Computed values

| Crystal | Symmetry | Functional | Mean atomic volume [A^3/atom] | lab value |
|---|---|---|---|---|
| Ca₃MgSi₂O₈ | C2/c, monoclinic | DFT-HSE06 | 11.8 | volume 11.76 Å³/atom (293 K, diffraction) |
| Na₂SiSe₃ | C2/m, monoclinic | DFT-r2SCAN | 26.2 | - |